{"compound": "Mg3SeTe2", "space_group": "Imm2", "method": "DFT-r2SCAN", "d_max from Te to its first coordination shell [angstrom]": 2.797}
{"compound": "trigonal BiNbC₂", "space_group": "No. 156", "method": "DFT (LDA)", "electronic DOS in a window of about ±0.4 eV centered on the Fermi energy [states/eV per atom]": 0.361}
{"compound": "trigonal ordered Si₀.₅Ge₀.₅", "space_group": "No. 156", "method": "PET-MAD-S 1.6 (machine-learned potential)", "volume [Å3/atom]": 21.4}
{"compound": "rhombohedral Pb₂NCl", "space_group": "No. 166", "method": "PET-MAD-S 1.6 (machine-learned potential)", "remark": "without LO-TO splitting", "ω_max(Γ) [cm-1]": 377}
{"compound": "TlSbPF", "space_group": "R3m", "system": "+1.5% uniaxial strain along [1-100], other dimensions held", "method": "rev-vdW-DF2", "E_strain [meV/atom]": 0.874, "uniaxial normal stress (compression negative) [GPa]": 1.058}
{"compound": "monoclinic LiNiP₂O₇", "space_group": "No. 5", "system": "-1.6% equibiaxial strain in (100)", "method": "SevenNet-0 (machine-learned potential)", "volume [Å3/atom]": 10.8}
{"compound": "trigonal Cu₂CdSnO₄", "space_group": "No. 164", "system": "+1.5% equibiaxial strain in (0001), other strain components zero", "method": "DFT-HSE06", "theoretical band gap Eg [eV]": 0.00}
{"compound": "monoclinic Li₂Ag₃In₃", "space_group": "No. 8", "method": "DFT-PBE", "theoretical band gap Eg [eV]": 0.00}
{"compound": "hexagonal VWC₂", "space_group": "No. 187", "method": "SevenNet-l3i5 (machine-learned potential)", "remark": "without LO-TO splitting", "ω_max(Γ) [cm-1]": 600}
{"compound": "monoclinic Cs₂Pb₂Cl₃Br₃", "space_group": "No. 8", "system": "-1.6% equibiaxial strain in (100)", "measured": "unstrained CsPbBr1.5Cl1.5 (alloy, Pnma): band gap 2.72 eV", "method": "DFT-PBEsol", "theoretical lowest direct bandgap [eV]": 1.387}
{"compound": "W3MoO12", "space_group": "P4", "system": "-2% uniaxial strain along [001]", "method": "DFT-PBE", "volume [Å3/atom]": 13.6}
{"compound": "rhombohedral lithium thioantimonite", "space_group": "No. 161", "method": "DFT-PBEsol", "E_f [eV atom⁻¹]": -0.96}
{"compound": "orthorhombic Ni₃Cu₃Sb₂", "space_group": "No. 25", "method": "DFT-PBEsol", "volume [Å3/atom]": 13.2}
{"compound": "orthorhombic Pb₃TiZr₂O₉", "space_group": "No. 65", "system": "under 12 GPa pressure", "method": "DFT (LDA)", "remark": "doubtful: the result may have an error that comes from the set-up or the analysis", "effective mass of electrons [mₑ]": 0.37}
{"compound": "tetragonal KMnP", "space_group": "No. 129", "method": "PW91", "remark": "not the ground state", "theoretical band gap Eg [eV]": 0.00}
{"compound": "AsSbSe3", "system": "sheet", "method": "DFT-PBE", "remark": "doubtful", "electron affinity χ [eV]": 4.34}